Computed values

Q: What does DFT-PBEsol give for Hf₃AlC in Cmcm?
A: The E_form is -0.63 eV per atom.

Task: estimate the DFT (r2SCAN) result for PbSnS2 in C2/m.
Answer: length of lattice vector a 7.219 Å, unit-cell parameter b 4.167 Å and length of lattice vector c 27.34 Å

Q: What does DFT (r2SCAN) give for Sn replacing Bi in SrBi₂Al₂O₇ in R32 (1 of 8 replaced)?
A: The net spin magnetisation per cell is 1 Bohr magnetons and the largest local spin magnetic moment μ_spin is 0.114 Bohr magnetons.

Q: What does DFT-PBEsol give for the (010) surface of BiIn2GaS6 in P21/m (5.7 Å film)?
A: The CBM depth below vacuum is 4.39 eV.

Task: estimate the DFT (r2SCAN) result for a neutral Ga vacancy (site 2 of 2) in ordered Ga₀.₅Al₀.₅P in Pmm2 (relative to the pure elements, supercell of 48 atoms).
Answer: E_form 4.91 eV

Q: What does DFT-PBEsol give for IrCo₂Al₄(0001) surface in R3̄m (6.5 Å thin film)?
A: The E_surf is 1.95 J/m2.

Task: estimate the PET-OMat-S (machine-learned potential) result for InGa2AsSb2 in Cm.
Answer: Debye temperature from elastic wave velocities 234.6 K

Q: What does rMS-RPBEl give for Zn replacing Al (next to 11 Al and 1 Ge) in Al₈Ge in I4/mmm (1 of 24 replaced) (remark: doubtful: it includes the strain energy of another functional's geometry)?
A: The substitutional energy is 0.01 eV.

Q: What does SevenNet-l3i5 (machine-learned potential) give for a neutral Ti-on-Ta antisite in Sr₂TiTaO₆ in Fm3̄m (relative to the pure elements, supercell of 40 atoms)?
A: The E_form is -1.17 eV.

Task: estimate the DFT-PBEsol result for the (311) surface of L12 TiCo3 in Pm-3m (6.4 Å film).
Answer: magnetic moment per atom 0.76 μB/atom

Task: estimate the DFT-PBEsol result for NaScTiSnO₆ in R3.
Answer: ΔE_mix vs. R3 NaScTi₂O₆ and R3 NaScSn₂O₆ -1.572 meV/atom

Task: estimate the DFT (r2SCAN) result for LaHfNbN₃ in P2₁/m.
Answer: near-Fermi-level density of states (DOS, window half-width ≈ 0.4 eV) 0.312 states/eV per atom

Q: What does r2SCAN+SOC give for Pd₄Ag(101̄1) surface in R3̄m (7.1 Å thin film)?
A: The near-Fermi-level density of states (DOS, window half-width ≈ 0.2 eV) is 1.642 states/eV per atom.

Task: estimate the rev-vdW-DF2 result for Pt₇SnSb₂(100) surface in I4/mmm (7.9 Å thin film).
Answer: near-Fermi-level density of states (DOS, window half-width ≈ 0.2 eV) 0.546 states/eV per atom

Q: What does PET-OMAD-S (machine-learned potential) give for RuRh₄Al₅(101) surface in P4/mmm (11.7 Å thin film)?
A: The E_surf is 2.76 J/m2.

Q: What does DFT-PBEsol give for SrCaAg(010) surface in C2/m (8.7 Å thin film)?
A: The work function Φ is 2.86 eV.

Q: What does optB88-vdW give for a neutral Au-on-Cu antisite (next to 1 Au, 1 Cu and 6 Sn) in AuCu3Sn2Bi2 in P3m1 (32-atom cell)?
A: The near-Fermi-level density of states (DOS, window half-width ≈ 0.4 eV) is 0.409 states/eV per atom.

Q: What does r2SCAN+rVV10 give for Sr₂In₂O₅ in C2/m?
A: The average volume per atom is 14.7 Å³/atom.
As measured, Sr2In2O5 (Ima2) has a volume of 15.46 Å³/atom (diffraction).

Task: estimate the PET-OMAD-S (machine-learned potential) result for CaY₄Pt₅(101) surface in P4/mmm (13.5 Å thin film).
Answer: E_surf 1.50 J/m2

Q: What does DFT-PBEsol give for Ge replacing B (site 3 of 5) in GaB₅P₆ in P1 (1 of 10 replaced) (remark: doubtful: it relaxed to a cell whose proportions differ from the given one's by over 8%)?
A: The substitutional energy is 2.01 eV.

Task: estimate the HSEsol result for ordered LaTe₀.₅Se₀.₂₅S₀.₂₅ in P2/m.
Answer: average volume per atom 29.3 Å³/atom

Q: What does PET-OMAD-S (machine-learned potential) give for Y₅RhAu₄ in P4/mmm?
A: The Hill-averaged shear modulus GH is 33.38 GPa, the Young's modulus (Voigt–Reuss–Hill average) is 89.49 GPa, the elastic stiffness constant C11 is 132.2 GPa, the elastic stiffness constant C12 is 74.90 GPa, the elastic stiffness constant C13 is 73.87 GPa and the elastic stiffness constant C33 is 132.7 GPa.

Q: What does hybrid DFT (HSE06) give for CaLa4Ag5 in P4/mmm?
A: The near-Fermi-level density of states (DOS, window half-width ≈ 0.2 eV) is 0.664 states/eV per atom.

Task: estimate the DFT (r2SCAN) result for Cu3Au-type Mn₃Sb(111) surface (4.3 Å thin film).
Answer: near-Fermi-level density of states (DOS, window half-width ≈ 0.2 eV) 1.004 states/eV per atom, near-EF spin polarization -39.90 % and largest local spin magnetic moment μ_spin 3.757 Bohr magnetons

Q: What does r2SCAN+rVV10 give for a neutral Tl-on-Sn antisite in Tl2Cu2SnSe4 in Fmm2 (36-atom cell, from the pure elements) (remark: doubtful: it includes the strain energy of another functional's geometry)?
A: The E_form is 0.79 eV.

Q: What does optB88-vdW give for a neutral Pd-on-Te antisite in TaPd₆Te in P4/mmm (relative to the pure elements, supercell of 32 atoms) (remark: doubtful: it includes the strain energy of another functional's geometry)?
A: The E_form is -0.50 eV.

Q: What does hybrid DFT (HSE06) give for a neutral Cl vacancy (site 1 of 2) in Na₂LiTlCl₆ in R3 (calculated in a cell of 40 atoms)?
A: The computed widest band gap in the vicinity of the Fermi level is 2.646 eV, the computed HOMO-LUMO gap is 1.064 eV, the net spin magnetisation per cell is 1 Bohr magnetons and the largest local spin magnetic moment μ_spin is 0.295 Bohr magnetons.

Task: estimate the DFT-PBEsol result for the (10-10) surface of Ga3Bi in P63/mmc (17.1 Å film) (remark: doubtful).
Answer: near-Fermi-level density of states (DOS, window half-width ≈ 0.2 eV) 0.366 states/eV per atom

Q: What does SOGGA give for Mg₄Sc₃Ag in P4/mmm (remark: doubtful: it includes the strain energy of another functional's geometry)?
A: The E_form is -0.07 eV per atom.

Q: What does r2SCAN+SOC give for a neutral O vacancy (4-fold site) in NaUO₄ in R3̄m (calculated in a cell of 24 atoms)?
A: The net spin magnetisation per cell is 1.738 Bohr magnetons, the largest local spin magnetic moment μ_spin is 0.232 Bohr magnetons and the largest orbital moment magnitude on any atom is 0.056 Bohr magnetons.

Q: What does HSE03 give for NiCuTe(001) surface in P4/nmm (5.8 Å thin film)?
A: The near-Fermi-level density of states (DOS, window half-width ≈ 0.2 eV) is 0.513 states/eV per atom.

Task: estimate the DFT (r2SCAN) result for ScPt₃Al₂ in P6₃/mmc.
Answer: length of lattice vector a 4.272 Å, length of lattice vector c 12.11 Å, density ρ 11.88 g/cm^3, mean NN distance 2.612 Å and shortest interatomic distance 2.542 Å